DFT results

| compound | space group | case | experiment | functional | remark | top optical phonon [cm-1] |
|---|---|---|---|---|---|---|
| In2Ga2PAs3 | P3m1 | at 6 GPa | - | PBEsol+D3(BJ) | without LO-TO splitting | 363 |
| Ag3Zn | Pmmm, No. 47 | - | - | SevenNet-0 (machine-learned potential) | without LO-TO splitting | 147 |
| Pd4Mo | R-3m, No. 166 | under biaxial strain of +1.5% in the (0001) plane, other dimensions fixed | - | MEAM (force field) | without LO-TO splitting | 247 |
| NbAl2LiO6 | R3, No. 146 | - | - | SevenNet-0+D3(BJ) (machine-learned potential) | without LO-TO splitting | 729 |
| wurtzite GaN | P63mc, No. 186 | - | highest zone-centre phonon = 692 cm⁻¹ (300 K, inelastic x-ray scattering) | PET-MAD-S 1.6 (machine-learned potential) | without LO-TO splitting | 682 |
| SnSe | I4/mmm, No. 139 | at 2 GPa | - | LDA | without LO-TO splitting | 163 |
| SnSi2Ge3 | Cm | -1% biaxial strain in the (001) plane | - | PBEsol | without LO-TO splitting | 466 |
| ordered Cs0.4Li0.6At | C2/m, No. 12 | (100)-plane biaxial strain: +2.4% | - | PET-MAD-S 1.6 (machine-learned potential) | doubtful: it relaxed to a cell whose proportions differ from the given one's by over 8%; without LO-TO splitting | 276 |
| PdSrF6 | Fm-3m, No. 225 | - | - | PET-MAD-S 1.6 (machine-learned potential) | without LO-TO splitting | 601 |
| Cu3PSe4 | P-43m, No. 215 | (001)-plane biaxial strain: +1% | - | SevenNet-l3i5 (machine-learned potential) | without LO-TO splitting | 270 |
| Mg4Cd2S5Se | R3m, No. 160 | - | - | HSE06 | without LO-TO splitting | 397 |
| ZnZr2C | R-3m, No. 166 | - | - | PBEsol | without LO-TO splitting | 562 |